Calculated properties

BaTi2InO6 (Cm), on the lattice of BaTi2AlO6 / DFT (PBEsol) / density of states within about 0.2 eV of the Fermi energy: 0.306 states/eV per atom / spin polarisation in the vicinity of the Fermi level: 52.89 % / largest atomic spin magnetic moment: 0.409 Bohr magnetons
SrCaSe$_4$ (Cmmm) / BEEF-vdW (remark: doubtful: it includes the strain energy of another functional's geometry) / energy relative to the C2/m ordering: -2.745 meV per atom
Rb2Cu2STe (Amm2), +3% uniaxial strain along [010], other dimensions held / DFT (PBEsol) / theoretical smallest direct gap: 1.319 eV
Ag$_3$CuCl$_8$ (R$\bar{3}$m) / N12 / heat of formation: -0.21 eV per atom
NiFe (R$\bar{3}$m) / DFT (PBEsol) / total magnetic moment per atom: 1.53 μB/atom [expt.: Fe0.5Ni0.5 (alloy, Fm-3m): saturation moment per atom = 1.69 μB (experimental value quoted from Swartzendruber et al.)]
TiMo$_5$Al$_2$ (P$\bar{4}$m2) / DFT (PBEsol) / heat of formation: -0.27 eV per atom
Li$_5$HF$_4$ (R$\bar{3}$m), +4.5% biaxial strain in the (0001) plane / DFT (PBEsol) / cell volume per atom: 8.6 Å3/atom
BaPbScNbO$_6$ (R3) / DFT (PBEsol) / average electron effective mass: 0.85 mₑ
SrNiCl$_6$ (R$\bar{3}$) / PET-OMAD-S (machine-learned potential) / lowest optical phonon frequency at Γ (imaginary shown as negative): 66.42 cm⁻¹
In$_3$Ga$_3$Al$_4$P$_6$As$_4$ (Cm) / r2SCAN meta-GGA / density: 4.169 g/cm³ / mean nearest-neighbour distance: 2.418 angstrom / a: 32.82 angstrom / cell length b: 4.011 angstrom / c: 6.958 angstrom / lattice parameter β (conventional cell): 93.91 degrees
KMgAsO$_4$ (I$\bar{4}$) / TM / average electron effective mass: 0.50 mₑ
MnPtCoAl (F$\bar{4}$3m) / SevenNet-0 (machine-learned potential) / lowest optical phonon frequency at Γ (imaginary shown as negative): 93.18 cm⁻¹